DFT results

At the HSE06@PBE level, rhombohedral WSSe in R3m shows a calculated VBM–CBM gap of 1.3 eV. In the lab, WSSe (R3m) shows an optical gap of 1.77 eV (film, 1 layer, 295 K, micro-photoluminescence peak).
At the DFT (PBEsol) level, orthorhombic Ge2N2O in Cmc2_1 shows a calculated VBM–CBM gap of 2.7 eV.